First-principles data

We ran DFT (PBEsol) on TaMoGeSi3 (Amm2) and found that its volume is 14 Å³ per atom.
When CuInSn₂P₄ (I4̄) is calculated with mBJ, the theoretical E_gap is 0.8 eV.
We ran GW (G0W0 from LDA) on LiICl₂ (R3̄m) (at 4.5 GPa) and found that its theoretical E_gap is 2.9 eV.
When HfSiC₂ (P3m1) is calculated with SevenNet-0 (machine-learned potential), the volume is 13 Å³ per atom.
We ran HSE06@PBE on willemite-II silicon nitride (I4̄3d) (shear strain of +3.38% between the [001] and [110] directions) and found that its theoretical direct gap Eg,dir is 5.405 eV. In experiments on unstrained Si3N4 (c (cubic), Fd-3m), the band gap is 4.8 eV.
When ordered AlP₀.₂₅As₀.₇₅ (Pmm2) (+3% isotropic strain within the (001) plane) is calculated with DFT-LDA, the hole effective mass (harmonic mean over directions) is 0.232 mₑ.
We ran DFT-LDA on ZB indium(III) phosphide and found that its compression modulus is 71 GPa. In experiments on it, the bulk modulus is 71 GPa (from measured elastic constants).
When Zn₂Si₂C₃ (R3m) is calculated with SevenNet-l3i5 (machine-learned potential), the elastic stiffness c11 is 253.3 GPa, the elastic stiffness c12 is 173.5 GPa, the elastic stiffness c13 is 117.3 GPa, the elastic stiffness c33 is 195.2 GPa and the elastic stiffness c44 is -85.73 GPa.
We ran DFT (PBEsol) on ordered AlSb₀.₂₅As₀.₇₅ (P4̄3m) and found that its elastic stiffness c44 is 46.46 GPa, its ν_VRH is 0.271, its hardness (Vickers, empirical estimate) is 5.444 GPa, its aggregate compressional wave velocity VP is 5.450 km/s, its vt (polycrystal) is 3.056 km/s and its ΘD (elastic) is 348.9 K.
We ran DFT (PBEsol) on GeSi₇C₇Sn (P3m1) (uniaxial strain ∥ [0001]: +1%) and found that its ⟨ε⊥⟩ is -0.136 %.
When SrPbRu2O6 (I-42m) (-0.5% biaxial strain in the (110) plane) is calculated with DFT (PBEsol), the D(E) averaged from about 0.2 eV below to about 0.2 eV above EF is 0.563 states/eV per atom, the spin polarization near the Fermi level is -22.73 %, the largest single-site spin moment (m_max) is 0.788 μ_B, the E(ε) − E(0) is 0.733 meV/atom and the mean in-plane stress σ∥ (positive = tensile) is -1.673 GPa.
When AuIn₂ (R3m) is calculated with DFT (PBE), the volume is 25 Å³ per atom. When AuIn2 (Fm-3m) is measured, the volume is 22.91 Å³/atom (diffraction).